AuPb3 (I-42m): theory against experiment

Density: calculated: DFT (PBEsol) 12.81 g/cm³; r2SCAN+rVV10 12.66 g/cm³; DFT (r2SCAN) 12.36 g/cm³ | experiment: 12.8 g/cm³ (tetragonal)
Formation energy: calculated: DFT (PBEsol) -0.051 eV/atom; r2SCAN+rVV10 -0.057 eV/atom; DFT (r2SCAN) -0.065 eV/atom; PET-OMAD-S (machine-learned potential) -0.046 eV/atom | experiment: -6.399 kJ/mol, or -0.01658 eV/atom (formation enthalpy, 298 K, drop solution calorimetry in liquid lead); -6.41 kJ/mol, or -0.0166 eV per atom (formation enthalpy, at 298 K, by solution calorimetry in liquid lead)
Superconducting temperature: calculated: isotropic Eliashberg theory in r2SCAN 4.8 K; anisotropic Eliashberg theory in r2SCAN 4.8 K | experiment: 4.4 K (tetragonal); 4.42 K